Simulation summary

- Al2B2N3P (R3m): r2SCAN+rVV10 V/N 10 Å³ per atom
- C4H12Cl2CoN20 (P4nc), at p = 4 GPa: r2SCAN meta-GGA V/N 9 Å³ per atom; vs measured: C4H12Cl2CoN20 (P4nc) at ambient pressure: volume = 10.23 Å³/atom (153 K, diffraction)
- SnTi3 (Pm-3m), (110) biaxial strain, ε = +2.4%: MS-B86bl V/N 19 Å³ per atom
- C2H5N11O2 (P-1), at p = 4.5 GPa: r2SCAN+D3(BJ)-ATM V/N 9 Å³ per atom; vs measured: C2H5N11O2 (P-1) at ambient pressure: volume = 10.44 Å³/atom (153 K, diffraction)
- La2LuSn2 (Immm): SevenNet-l3i5 (machine-learned potential) V/N 32 Å³ per atom
- AgBaBiSr (F-43m), (111) biaxial strain, ε = +2%: PET-OMAD-S (machine-learned potential) V/N 34 Å³ per atom
- Ga3Al3N4P2 (P3m1), -4.5% uniaxial strain along [11-20]: PET-OMat-S (machine-learned potential) V/N 14 Å³ per atom
- Cd2Pb2Se5Sn (R-3m), R-3m configuration, 0% heteroatomic pairs: r2SCAN meta-GGA V/N 26 Å³ per atom